First-principles data

- GeSi5N8 (Pm), +1.5% biaxial strain in the (001) plane, other dimensions held: r²SCAN computed E_gap 4.13 eV
- SnGaAlCd3O8 (Cm), under biaxial strain of +2% in the (010) plane, other dimensions fixed: SCAN (remark: doubtful) directionally averaged hole effective mass (harmonic mean) 2.629 mₑ
- BiLi2PF12 (P-1): GGA-PBEsol frequency of the lowest Γ-point optical mode (negative values denote imaginary frequencies) 68.54 1/cm
- Li2NaTlCl6 (Pmm2), pressurized to 4.5 GPa: GGA-PBEsol ρ_calc 3.783 g/cc, ⟨d_NN⟩ 2.404 angstrom, avg. NN distance at the Tl site (12 neighbors) 3.100 angstrom
- ordered Ge0.25Si0.75O2 (P2/m): PET-OMat-S (machine-learned potential) V/N 8.5 Å3/atom
- CuScS2 (P3m1), -2.4% strain along the [0001] axis, no transverse cell relaxation: GW (G0W0@LDA) computed E_gap 1.83 eV [measured: unstrained CuScS2 (P3m1): band gap 2.05 eV (powder, diffuse reflection spectroscopy)]
- H3AlO3 (P212121), -2% biaxial strain in the (001) plane: GGA-PBE computed smallest valence-to-conduction band gap at the same k-point 5.992 eV
- ordered Sc0.75Al0.25N (Cmmm): GGA-PBE computed E_gap 0.26 eV
- ilmenite SnZnO3: GGA-PBEsol ρ_calc 6.730 g/cc, ⟨d_NN⟩ 2.033 angstrom, cell parameter a 5.315 angstrom, c-axis length 14.04 angstrom, avg. NN distance at the Zn site (6 neighbors) 2.157 angstrom [measured: a = 5.284, c = 14.091 Å (ilmenite, powder X-ray diffraction)]
- Si3GeSn2 (Cm): MACE-MPA-0 (machine-learned potential) V/N 25.1 Å3/atom
- GeSiN2O (P21): GGA-PBE V/N 13.2 Å3/atom
- GaMn2CrN (P42/mmc): DFT-LDA heat of formation -0.46 eV per atom
- Ta2NbTi2Si5 (R3m): PET-OMAD-S (machine-learned potential) V/N 16.3 Å3/atom
- In6As5N (P31m), +2.4% (0001) biaxial strain: DFT-LDA V/N 25.9 Å3/atom
- TiWZr2O8 (Pm): r2SCAN+rVV10 maximum atom-resolved spin moment 1.394 Bohr magnetons
- Al3WN4 (P-6m2): GGA-PBEsol V/N 9.0 Å3/atom